Crystal; Symmetry; System; expt.; Method; Remark; Result
Ca5In2O6; R-3m; -; -; DFT (r2SCAN); -; "elastic shear modulus 36 GPa; elastic modulus (E) 90 GPa"
Ba4La3Ge13; Cmcm, no. 63; -; -; DFT (r2SCAN); -; heat of formation -0.66 eV per atom
TlAg47S24; Amm2; (120) surface; -; DFT (r2SCAN); perhaps lowered by a distortion; E_surf 0.35 J/m2
AgAu6Sc7O14; R-3, no. 148; -; -; hybrid DFT (HSE06); -; computed Eg (with SOC) 2.90 eV
CaMg2Te3; P63/mmc, no. 194; carriers: holes; -; hybrid DFT (HSE06); -; "mh* in the lightest direction (HSE06) 0.24 mₑ; mh* in the heaviest direction (HSE06) 1.04 mₑ; assured HSE06 hole DOS effective mass 0.53 mₑ; HSE06 hole complexity factor 1.1; assured p-type complexity factor at the HSE06 level 1.1; minimum vertical separation between the two highest valence bands near the VBM (HSE06) 0.04 eV"
Ti4MoCo3; P4/mmm, no. 123; -; -; DFT (r2SCAN); -; heat of formation -0.30 eV per atom
SnGe4Si3; P-43m; -; -; DFT (r2SCAN); -; atomic volume 23.0 A^3/atom
PrPa2O6; P-3m1, no. 164; V_O^{0}, O-rich; -; DFT (r2SCAN); -; defect formation enthalpy ΔHf 6.10 eV
KGaO2; Pbca, no. 61; -; -; DFT (r2SCAN); -; bulk elastic modulus 67 GPa
Nd4O5Te; P-3m1, no. 164; -; -; hybrid DFT (HSE06); 4f moments left out; net magnetization 0.00 μ_B/atom
YMn2Ge2; I4/mmm; -; -; DFT (r2SCAN); -; net magnetization 0.00 μ_B/atom
Li2ZnGeS4; Pc; -; volume = 19.84 Å³/atom (296 K, diffraction); DFT (r2SCAN); -; atomic volume 20.1 A^3/atom
Li2LuBiTe4(001); P2/m, no. 10; -; -; r2SCAN+rVV10; -; ionization potential (IP) 4.49 eV
La8FeGa3V4O24; P-1, no. 2; -; -; hybrid DFT (HSE06); -; "mass density 6.80 g/cm^3; E_compound − E_competing phases 10 meV atom⁻¹"
GaS; R3m; -; GaS (P63/mmc): formation enthalpy = -50 kcal/mol (298 K); rev-vdW-DF2; -; heat of formation -0.68 eV per atom
triclinic CuWO4; -; element: O; -; DFT (r2SCAN); -; surface V_O formation energy 2.53 eV
Cs2MgCd2Te4; Ibam, no. 72; -; -; hybrid DFT (HSE06); -; "computed smallest direct gap 2.79 eV; computed Eg (with SOC) 2.53 eV"
La11Se8S8; P-4, no. 81; -; -; DFT (r2SCAN); -; net magnetization 0.00 μ_B/atom
IrInSn; F-43m, no. 216; -; -; DFT (r2SCAN); -; net magnetization 0.00 μ_B/atom
ZnRe2N4; Pbcm, no. 57; -; -; DFT (r2SCAN); -; "mass density 10.77 g/cm^3; E_coh 5.29 eV per atom"
Ga2Ge2O7; P21/c, no. 14; -; -; hybrid DFT (HSE06); -; "computed smallest direct gap 4.24 eV; computed Eg (with SOC) 4.19 eV"
Ti4Mo2CoAl; R-3m, no. 166; -; -; DFT (r2SCAN); -; "mass density 6.48 g/cm^3; E_coh 5.08 eV per atom; N(EF) 0.692 per eV per atom"
Ni(C4H6N8)(N3)2; P-1, no. 2; -; -; DFT (r2SCAN); the magnetic order is undecided; "maximum local magnetic moment 1.61 Bohr magnetons; μ0M 0.09 T; magnetic energy difference ΔE = E_other − EFM (lowest-energy other order) 0.0 meV per magnetic atom"
YIrGe; Pnma, no. 62; -; -; DFT (r2SCAN); -; computed band gap Eg 0.00 eV
Ta2Mo2GaB4; Immm, no. 71; -; -; DFT (r2SCAN); -; bulk elastic modulus 266 GPa
ZrTa2O7; Cm; -; -; derived from the study of a defect (r2SCAN, against HSE06's band edges), and from the study of self-trapping (r2SCAN, with the carrier's self-interaction removed); -; energy to replace an electron hole with H⁺ -1.19 eV
α-Bi2O3; P21/c; -; Bi2O3 (β (tetragonal)): Young's modulus = 90 GPa (490 nm film on fused quartz, (021) oriented, nanoindentation); DFT (PBEsol); -; "elastic shear modulus 32 GPa; elastic modulus (E) 83 GPa"
TlNb12WO33; Pmmm, no. 47; -; -; DFT (r2SCAN); -; heat of formation -2.75 eV per atom
LiTa2S4(0001); P-3m1, no. 164; -; -; r2SCAN+rVV10; -; E_surf 0.21 J/m2
CsHf3Sb2; P-3m1, no. 164; -; -; r2SCAN+rVV10; -; "mass density 7.61 g/cm^3; E_compound − E_competing phases 157 meV atom⁻¹; E_coh 4.82 eV per atom; N(EF) 0.52 per eV per atom"
chalcopyrite MgGeP2; -; -; -; DFT (r2SCAN); -; total (electronic + ionic) dielectric constant ε0 for screening of a point charge 10.6
Pb2Sc5Zr2N6; P63/mmc; -; -; r2SCAN+rVV10; -; "mass density 7.05 g/cm^3; E_coh 6.31 eV per atom; N(EF) 0.15 per eV per atom"